vdW-DF-cx predicts that the (100) facet of ordered TiGe0.5Si1.5 (C2) (8.4 Å thick film) (remark: doubtful: it includes the strain energy of another functional's geometry) has a surface energy σ of 2.1 J m⁻².

PET-OMAD-S (machine-learned potential) predicts that the (010) surface of W3MoSi8 (Cmmm) (7.9 Å film) has a surface energy σ of 2.5 J m⁻².

rev-vdW-DF2 gives V_{S}^× (site 2 of 3) in ordered MoS1.5Se0.5 (P-6m2) (36-atom host supercell, chemical potentials taken from the elemental phases) a formation enthalpy of 3.3 eV.

rev-vdW-DF2 predicts that V_{Te}^× (site 1 of 4) in SnGe4STe4 (Cm) (30-atom host supercell, chemical potentials taken from the elemental phases) (remark: doubtful: it includes the strain energy of another functional's geometry) has a formation enthalpy of 2.1 eV.

PBE predicts that the (110) facet of rock-salt CsCl (Fm-3m) (12.5 Å thick film) has a calculated minimum vertical band gap of 4.125 eV. Experimentally, bulk CsCl (Pm-3m) has a band gap of 8.3 eV.

PET-OMAD-S (machine-learned potential) gives the (10-10) facet of PbS (P63mc) (14.2 Å thick film) (remark: doubtful) a surface energy σ of 0.3 J m⁻².

r2SCAN predicts that Nb_{Te} in Rb2TeSe4 (C2/m) (doped with 16.7% niobium) has an average distance from the impurity site to the 4 nearest atoms of 2.514 Å and a volume change per atom of 2.309 %.

PET-OMat-S+D3(BJ) (machine-learned potential) predicts that a 2D form of Sb2Se3 (Pnma) (1 monolayer) has a cleaving energy of 0.5 J m⁻².

PBE predicts that Pd3Au2CuSn6 (P-3m1) has an electronic density of states near the Fermi level (within about 0.4 eV) of 0.403 states/eV per atom.

PBE predicts that the (010) surface of NiAgAl2 (C2/m) (7.1 Å film) has a work function of 4.4 eV.

HSE06 predicts that K3P (P63/mmc) has a calculated minimum vertical band gap of 0.859 eV.

PBE gives the (010) surface of Ga2AlSbAs2 (Imm2) (8.3 Å film) a calculated minimum vertical band gap of 1.074 eV.

PBE predicts that a thin film exposing the (001) face of TaC (~11 Å thick, outermost Ta replaced by V) has an electronic density of states near the Fermi level (within about 0.2 eV) of 0.447 states/eV per atom.

PET-OMat-S (machine-learned potential) gives the (001) facet of Fe (Fd-3m) (6.1 Å thick film) a surface energy σ of 2.6 J m⁻². When Fe (phase not stated) is measured, the mean surface energy is 2.1 J/m² (generally measured just below melting point).

PBE+D3(BJ) gives BiSbTe3 (P2/m) a mixing energy relative to Bi2Te3 and Sb2Te3 in the R-3m structure of 2.504 meV atom⁻¹.

MACE-MPA-0 (machine-learned potential) gives SnPt3S3Se3Te2 (Pm) (remark: doubtful: it relaxed to a cell whose proportions differ from the given one's by over 8%) a ΔE_f of -0.3 eV per atom.

PBE gives Ge_{Al} in rhombohedral LaAlO3 (1/8 substitution) a calculated largest gap near E_F of 3.790 eV and a calculated energy of the lowest unoccupied state relative to the highest occupied state of 0.000 eV. Measurements on undoped LaAlO3 (R-3c) find a band gap of 5.6 eV (single crystal, optical measurement).

PET-MAD-S 1.6+D3(BJ) (machine-learned potential) predicts that ordered Al0.625Ga0.375N (Cm) has a mixing energy relative to GaN and AlN in the P63mc structure of 0.165 meV atom⁻¹.

PBE predicts that the (11-20) facet of rhombohedral GeSe (15.7 Å thick film) has a valence band maximum below the vacuum level of 4.6 eV. In the lab, GeSe (orthorhombic (GeS-type, Pnma)) shows an ionisation energy of 5.47 eV (photoemission).

PBEsol predicts that Li2In2Ta3NbN8 (C222) (remark: doubtful: the average over energy may be far from the value at the Fermi level itself, and can even change the other way) has an electronic density of states near the Fermi level (within about 0.4 eV) of 0.266 states/eV per atom.

revPBE gives N_{O} (site 1 of 6) in Pb3ZrTi2O9 (Pmm2) (doped with 11.1% nitrogen) a total magnetic moment per cell of 0.935 μB and a largest single-site spin moment (m_max) of 0.239 μB.

BLYP gives the (11-20) facet of TiS (P-6m2) (8.2 Å thick film) (remark: doubtful: it includes the strain energy of another functional's geometry) a surface energy σ of 1.2 J m⁻².

PBE gives the (100) surface of FeCoB2 (Pmn21) (9.0 Å film) (remark: doubtful: it includes the strain energy of another functional's geometry) a surface energy σ of 3.1 J m⁻².

LDA predicts that V_{Si}^× (next to 4 Si) in ordered Ge0.25Si0.75 (P2/m) (supercell size: 32 atoms, chemical potential limit: Si-rich) (remark: doubtful: it includes the strain energy of another functional's geometry) has a formation enthalpy of 3.3 eV.

r2SCAN predicts that Sn2GeSi7C2 (Cm) (remark: doubtful: the cell and its end members may not have kept one structure) has a mixing energy relative to Ge3Si7C2 and Sn3Si7C2 in the Cm structure of 9.673 meV atom⁻¹.

PBE gives CoRhAl4 (R-3m) a calculated bandgap energy of 0.0 eV.

HSE06@PBE gives a 2D form of ordered Hf0.5Zr0.5S2 (P2/m) (1 monolayer) a calculated bandgap energy of 2.0 eV.

PBE gives Ag2In (R3m) a calculated bandgap energy of 0.0 eV.

AM05 gives V2WC3 (P-62c) a calculated bandgap energy of 0.0 eV.

LDA predicts that Re3MoO12 (Im-3m) (remark: doubtful) has an electronic density of states near the Fermi level (within about 0.4 eV) of 0.174 states/eV per atom.

r2SCAN gives O_{i}^× in rutile-type IrO2 (supercell of 24 atoms) a largest displacement of a host atom of 0.691 Å.

PET-OMAD-S (machine-learned potential) predicts that HfWCN (P31m) has an incompressibility of 284 GPa.